Calculated properties

formula; symmetry; system; method; remark; result; experiment
Fe12DyC6; R-3m, No. 166; -; GGA-PBE; -; "lattice constant a 9.137 Å; lattice constant c 7.416 Å"; -
cubic diamond (carbon); -; biaxially strained by +1.5% in the (111) plane, cell otherwise fixed; PBE+D4; -; "energy relative to the unstrained cell 9.690 meV/atom; mean in-plane stress, positive in tension 17.68 GPa"; -
WSSe; -; freestanding sheet; GGA-PBEsol; -; electron affinity 3.7 eV; -
wurtzite mercury selenide; -; -; SevenNet-0 (machine-learned potential); -; lowest optical phonon at the zone centre (negative if imaginary) 17.22 cm⁻¹; -
VHfO4; Pmc2_1, No. 26; -; HSE03; -; magnetic moment 0.2 μB per atom; -
GaB2Sb3; Cc; -; GGA-PBEsol; -; hole mass (harmonic mean over directions) 0.167 m_e; -
LuYOsMg; F-43m; -; PET-MAD-S 1.6 (machine-learned potential); without LO-TO splitting; highest zone-center phonon 274 cm⁻¹; -
titanium dioxide (TiO2); -; freestanding sheet; r²SCAN; -; electron affinity 5.6 eV; -
TiHfSr2O6; Amm2, No. 38; -; DFT-LDA; -; volume 13 Å³ per atom; -
Ni2PdTiSi4; Pm, No. 6; (001)-plane biaxial strain: -3%; DFT-LDA; -; "density of states within about 0.2 eV of the Fermi level 0.533 states/eV per atom; energy relative to the unstrained cell 12.29 meV/atom; mean in-plane stress, positive in tension -5.066 GPa"; -
Sr2MnNbO6; I4/mmm; -; PBE+U; -; volume 13 Å³ per atom; -
pyrophanite (manganese titanate); -; biaxially strained by -4.5% in the (0001) plane, cell otherwise fixed; GGA-PBEsol; -; electron effective mass 1.64 electron masses; -
TaScSr2O6; P4/mmm, No. 123; [110], [001] shear strain component = +5.4%; GGA-PBE; -; "mean distance to the nearest neighbour 2.140 Å; shortest distance from Sr to its first shell of neighbours 2.704 Å; longest distance from Sr to its first shell of neighbours 3.168 Å"; -
MoWSe2Te2; P-6m2, No. 187; (0001)-plane biaxial strain: -1.5%; PBEsol+D3(BJ); doubtful; mean electronic relative permittivity 17.13; -
manganese gallium nitride (Mn3GaN); Pm-3m, No. 221; antiferromagnetic order between adjacent (111) planes; r²SCAN; -; magnetic moment 0.0 μB per atom; -
sphalerite-type cadmium telluride; -; -; GGA-PBE; without LO-TO splitting; highest zone-center phonon 131 cm⁻¹; highest zone-centre phonon = 141 cm⁻¹ (Raman scattering)